{"formula": "hexagonal HfCo6Ge4Si2", "sg": "P-6m2", "xc": "vdW-DF-cx", "volume per atom [Å^3/atom]": 13}
{"formula": "orthorhombic tridymite (SiO2)", "sg": "C222_1", "xc": "rigid-ion Morse (force field)", "volume per atom [Å^3/atom]": 15, "measured": "volume = 15.08 Å³/atom (diffraction)"}
{"formula": "cubic LiFeF3", "sg": "P2_13", "xc": "GGA-PBEsol", "volume per atom [Å^3/atom]": 11}
{"formula": "orthorhombic KScPb2O6", "sg": "Amm2", "xc": "PW91", "volume per atom [Å^3/atom]": 17}
{"formula": "hexagonal SnS", "sg": "P6_3mc", "xc": "r2SCAN+rVV10", "remark": "doubtful: it relaxed to a cell whose proportions differ from the given one's by over 8%", "volume per atom [Å^3/atom]": 27, "measured": "SnS (Pnma): volume = 24.19 Å³/atom (diffraction)"}
{"formula": "rhombohedral Cu2PF", "sg": "R-3m", "case": "P = 4 GPa", "xc": "GGA-PBEsol", "volume per atom [Å^3/atom]": 12}
{"formula": "K2NiF4-type Sr2ZrO4", "xc": "GGA-PBE", "volume per atom [Å^3/atom]": 16}
{"formula": "orthorhombic HfTiSi2", "sg": "Pmc2_1", "case": "under biaxial strain of +3% in the (001) plane", "xc": "PET-OMat-S (machine-learned potential)", "volume per atom [Å^3/atom]": 17}
{"formula": "rhombohedral Zn2InAl3O8", "sg": "R-3m", "xc": "LDA", "volume per atom [Å^3/atom]": 10}
{"formula": "monoclinic Fe7Co6Ni", "sg": "P2/m", "xc": "MEAM (force field)", "volume per atom [Å^3/atom]": 12}
{"formula": "tetragonal MgZnO2", "sg": "P-4m2", "xc": "SevenNet-l3i5+D3(BJ) (machine-learned potential)", "volume per atom [Å^3/atom]": 12}
{"formula": "orthorhombic RhTe2", "sg": "Pnnm", "xc": "GGA-PBEsol", "volume per atom [Å^3/atom]": 23, "measured": "RhTe2 (Pa-3): volume = 22.27 Å³/atom (diffraction)"}
{"formula": "orthorhombic HfZrO4", "sg": "Cmmm", "case": "under biaxial strain of +3% in the (001) plane", "xc": "GGA-PBEsol", "volume per atom [Å^3/atom]": 13}
{"formula": "MgCN2", "sg": "R-3m", "xc": "GGA-PBEsol", "volume per atom [Å^3/atom]": 11}
{"formula": "Zr4WSi5", "sg": "R-3m", "xc": "r²SCAN", "volume per atom [Å^3/atom]": 19}
{"formula": "GeCr2SiS6", "sg": "R3", "xc": "rVV10", "remark": "not the ground state", "volume per atom [Å^3/atom]": 20}
{"formula": "rhombohedral BiScO3", "sg": "R3m", "xc": "r²SCAN", "volume per atom [Å^3/atom]": 15, "measured": "BiScO3 (C2): volume = 13.73 Å³/atom (diffraction)"}
{"formula": "FeB4", "sg": "Pnnm", "case": "at 7.5 GPa", "xc": "GGA-PBE", "volume per atom [Å^3/atom]": 7, "measured": "FeB4 (Pnnm) at ambient pressure: volume = 7.28 Å³/atom (diffraction)"}
{"formula": "As4S3Te3", "sg": "C2/m", "xc": "r2SCAN+rVV10", "volume per atom [Å^3/atom]": 25}
{"formula": "tetragonal LiCr2InF8", "sg": "I422", "case": "under biaxial strain of +1.2% in the (001) plane", "xc": "CHGNet 0.3.0 (machine-learned potential)", "volume per atom [Å^3/atom]": 13}
{"formula": "L12 FeNi3", "xc": "r²SCAN", "volume per atom [Å^3/atom]": 11, "measured": "volume = 11.14 Å³/atom (diffraction)"}
{"formula": "tetragonal ZrZn2Ga", "sg": "P4/mmm", "xc": "GGA-PBEsol", "volume per atom [Å^3/atom]": 16}
{"formula": "orthorhombic CdGa2As2", "sg": "Cmmm", "xc": "r2SCAN+D3(BJ)", "volume per atom [Å^3/atom]": 20}
{"formula": "rhombohedral Li2TaNbO6", "sg": "R-3", "case": "under biaxial strain of +1.2% in the (0001) plane", "xc": "GGA-PBE", "volume per atom [Å^3/atom]": 11}